Q: What does PET-OMAD-S (machine-learned potential) give for WMoSe₆ (P4/mmm)?
A: The mean atomic volume is 29.1 Å³ per atom.

Task: estimate the PET-OMat-S (machine-learned potential) result for GdIn (Pm-3m).
Answer: mean atomic volume 27.5 Å³ per atom
As measured, GdIn (Pm-3m) has a volume of 28.09 Å³/atom (diffraction).

Q: What does DFT (LDA) give for Mg₃ZnO₄ (Cmmm)?
A: The mean atomic volume is 9.2 Å³ per atom.

Task: estimate the optB88-vdW result for HfSe2 (P63/mmc).
Answer: mean atomic volume 25.6 Å³ per atom

Task: estimate the DFT-PBEsol result for Ga3AlAs4 (R3m) (+1% uniaxial strain along [1-100]).
Answer: mean atomic volume 22.8 Å³ per atom

Q: What does PET-OMAD-S (machine-learned potential) give for TiGe (F-43m) (at 4 GPa)?
A: The mean atomic volume is 22.7 Å³ per atom.

Q: What does DFT-PBEsol give for TiTa₂W₂Cr (C2/m)?
A: The mean atomic volume is 15.9 Å³ per atom.

Q: What does SevenNet-l3i5+D3(BJ) (machine-learned potential) give for KNaFeF₄ (I4mm) (-1% uniaxial strain along [001])?
A: The mean atomic volume is 15.2 Å³ per atom.

Q: What does DFT-PBEsol give for SnGe₃Te₄ (Cm) (-1.2% biaxial strain in the (001) plane)?
A: The mean atomic volume is 27.1 Å³ per atom.

Task: estimate the PBE+D3 result for Al2AsSb (R3m).
Answer: mean atomic volume 26.4 Å³ per atom

Q: What does DFT-PBEsol give for CoPt₂NiSi₄ (Pm) (+2% uniaxial strain along [001])?
A: The mean atomic volume is 13.3 Å³ per atom.

Q: What does PBE+D3(BJ) give for Hf2TiSe4Te2 (P3m1) (+1.6% biaxial strain in the (0001) plane)?
A: The mean atomic volume is 25.1 Å³ per atom.

Task: estimate the rigid-ion Morse (force field) result for Ba₄TiSnO₈ (C2/m).
Answer: mean atomic volume 15.8 Å³ per atom

Q: What does MACE-MPA-0+D3(BJ) (machine-learned potential) give for Td-TaIrTe₄ (-1% biaxial strain in the (001) plane)?
A: The mean atomic volume is 25.5 Å³ per atom.

Q: What does DFT (r2SCAN) give for BiO₂ (P4₂/mnm) (+3.6% uniaxial strain along [001])?
A: The mean atomic volume is 15.5 Å³ per atom.
In the lab, unstrained BiO2 (P21/m) shows a volume of 23.80 Å³/atom (298 K, diffraction).

Q: What does BLYP give for cubic CaRuO3 (Pm-3m) (at 2.5 GPa)?
A: The mean atomic volume is 12.3 Å³ per atom.
In the lab, CaRuO3 (Pnma) at ambient pressure shows a volume of 11.29 Å³/atom (diffraction).

Q: What does PW91 give for CuScO₂ (P-6m2)?
A: The mean atomic volume is 12.5 Å³ per atom.
Measurements on CuScO2 (P63/mmc) find a volume of 12.74 Å³/atom (290 K, diffraction).

Q: What does PET-OMat-S (machine-learned potential) give for ZnSiO3 (C2/m)?
A: The mean atomic volume is 9.8 Å³ per atom.
Experiment gives ZnSiO3 (C2/c) a volume of 11.05 Å³/atom (diffraction).

Task: estimate the DFT-PBEsol result for HfWTi₂O₈ (Pm) (-3% uniaxial strain along [100]).
Answer: mean atomic volume 11.0 Å³ per atom

Q: What does PBE+D3(BJ) give for InGa₃Se₂S₂ (P3m1)?
A: The mean atomic volume is 24.3 Å³ per atom.

Task: estimate the SevenNet-l3i5 (machine-learned potential) result for Cs₂Pb₂ClBr₅ (Fmm2).
Answer: mean atomic volume 41.0 Å³ per atom

Q: What does rev-vdW-DF2 give for ZnGeO₂ (Cmc2₁)?
A: The mean atomic volume is 11.9 Å³ per atom.

Q: What does DFT-PBE give for Mg₂ZnO₃ (C2/m)?
A: The mean atomic volume is 9.8 Å³ per atom.

Task: estimate the DFT (LDA) result for Hg₅S₄Te (I-4m2) (+3% biaxial strain in the (100) plane).
Answer: mean atomic volume 27.2 Å³ per atom